According to HSE06+D3(BJ), C5H5I3GaN (space group P21/c, monoclinic) has a formation energy of -0.30 eV/atom.
At the N12-SX level, VSn2Se6 (space group C2/m, monoclinic) shows a computed electronic band gap of 0.00 eV.
At the DFT-r2SCAN level, GeBiSbSe4 (space group Pm) (Pm order with 56% unlike pairs) (remark: doubtful: it includes the strain energy of another functional's geometry) shows a formation energy of -0.28 eV/atom.
According to rev-vdW-DF2, Zr2PtS6 (space group P-3m1, trigonal) has a conduction-band effective mass of 0.57 mₑ.
At the DFT-r2SCAN level, V2WO8 (space group Cmm2, orthorhombic) (under biaxial strain of -1% in the (001) plane) shows a conduction-band effective mass of 0.83 mₑ.
According to DFT-r2SCAN, RhCo5 (space group C2/m, monoclinic) has a DOS within ~0.2 eV of EF of 0.848 states/eV per atom, a spin polarisation of the electronic states near the Fermi level of -67.74 % and a largest local magnetic moment (spin contribution) of 1.954 μ_B.
According to SCAN, CsAlAsH (space group P3m1, trigonal) (remark: doubtful) has a directionally averaged hole effective mass (harmonic mean) of 1.063 mₑ.
At the HISS level, Zr3Pd2PtIn3 (space group P-62m, hexagonal) shows a DOS within ~0.2 eV of EF of 0.241 states/eV per atom.
According to DFT-PBEsol, MgCdRh8Zn4Sn2 (space group I4/mmm, tetragonal) has an atomic volume of 14.4 Å³/atom.
At the DFT-PBEsol level, Cu4N (space group Pm-3m) (on the lattice of Co4N) shows a B0 of 274 GPa.
At the DFT-r2SCAN level, TaCo4Ge5 (space group P4/mmm, tetragonal) shows a mass density of 9.935 g cm⁻³, an average nearest-neighbor distance of 2.530 Å, an a of 2.907 Å, a c lattice constant of 15.42 Å and a mean radius of the first coordination shell around the germanium site of 2.513 Å.
According to DFT-HSE06, Sn4P5N3 (space group R3, rhombohedral) has a computed electronic band gap of 0.00 eV.
At the DFT-PBEsol level, Ti6Co5Ir (space group Immm, orthorhombic) shows a net spin moment of 0.40 μ_B/atom.
According to HSE06+D3, ScBiH2ClI3 (space group P3m1) (on the lattice of YScH2ClI3) has a computed minimum direct energy gap of 1.640 eV.
According to DFT-PBEsol, SrHgGeSe4 (space group Ama2, orthorhombic) (at 2 GPa) has a directionally averaged hole effective mass (harmonic mean) of 0.501 mₑ.
At the MACE-MPA-0 (machine-learned potential) level, TlNa2AgO2 (space group I4/mmm, tetragonal) shows an atomic volume of 17.8 Å³/atom.
According to DFT-PBEsol, MgNdNi2P2 (space group P-3m1, trigonal) has a DOS within ~0.2 eV of EF of 1.003 states/eV per atom, a spin polarisation of the electronic states near the Fermi level of 48.35 % and a largest local magnetic moment (spin contribution) of 3.077 μ_B.
At the BLYP level, Co2N (space group P42/mnm) shows an atomic volume of 9.8 Å³/atom. Measurements on Co2N (Pnnm) find a volume of 9.52 Å³/atom (diffraction).
At the PET-OMat-S (machine-learned potential) level, Co3RuAl2 (space group Cm, monoclinic) (remark: without LO-TO splitting) shows a highest-frequency Γ mode without LO–TO splitting of 366 cm⁻¹.
At the DFT-r2SCAN level, BaTiAs2O8 (space group C2/m, monoclinic) shows a median optical transition energy E_med of 8.663 eV.
According to DFT-HSE06, Sr3Ta2HfO9 (space group P-3m1) has a B0 of 192 GPa.
According to MACE-MPA-0 (machine-learned potential), Tl2CuCl2Br2 (space group I4/mmm, tetragonal) (under biaxial strain of +1% in the (110) plane) has a strain energy Es of 0.507 meV/atom and a mean biaxial stress (tension positive) of 0.268 GPa.
According to r²SCAN+D4, C6H14N2Te10 (space group P-1) has a low-frequency dielectric constant of 13.1.
At the r²SCAN+SOC level, Sr2InBi5 (space group Cmmm, orthorhombic) (+2.25% [100]/[010] shear strain) shows a DOS within ~0.2 eV of EF of 0.547 states/eV per atom.